Computed values

MgZrIrIn (F$\bar{4}$3m) (ε_[110] = +3%, uniaxial) was studied in DFT-r2SCAN, where its volume equals 18.2 Å³ per atom.
Within DFT-r2SCAN, ordered AgAlS$_{0.5}$Te$_{0.5}$Se (C2) is found to have a formation energy of -0.70 eV per atom.
Within DFT-PBEsol, ordered In$_{0.4}$Ga$_{0.4}$Al$_{0.2}$N (R3m) is found to have a formation energy of -0.43 eV per atom.
TaMo$_2$N$_3$ (Amm2) was studied in DFT-PBEsol, where its bulk modulus equals 369 GPa.
Within rVV10, ordered As$_2$Te$_2$Se$_{0.5}$S$_{0.5}$ (P2/m) (remark: without LO-TO splitting) is found to have a highest zone-center phonon frequency of 209 cm⁻¹.
Within PET-OMAD-S+D3(BJ) (machine-learned potential), 3R-molybdenum(IV) selenide (ε = +1.5% along [11$\bar{2}$0], all other strain components zero) (remark: without LO-TO splitting) is found to have a highest zone-center phonon frequency of 351 cm⁻¹. Experimentally, MoSe2 (2H, P63/mmc) has a highest zone-centre phonon of 353 cm⁻¹ (few layers, film, 2 layers, 300 K, confocal Raman).
cadmium carbodiimide (R$\bar{3}$m) ((11$\bar{2}$0)-plane biaxial strain: +3%) was studied in DFT-r2SCAN, where its energy relative to the unstrained cell equals 13.76 meV/atom and its mean in-plane stress, positive in tension equals 5.616 GPa.
Sc$_2$SiTe (R3m) (with the lattice vectors of Sc$_2$GeTe) was studied in DFT-r2SCAN, where its density of states within about 0.2 eV of the Fermi level equals 0.206 states/eV per atom, its mean Fermi velocity equals 4.039 10⁵ m/s, its Drude plasma energy (mean over directions) equals 1.984 eV, its Drude plasma energy (in the basal plane) equals 1.763 eV, its Drude plasma energy (along c) equals 2.365 eV and its resistivity times mean free path, ρλ (mean over directions) equals 60.64 10⁻¹⁶ Ω m².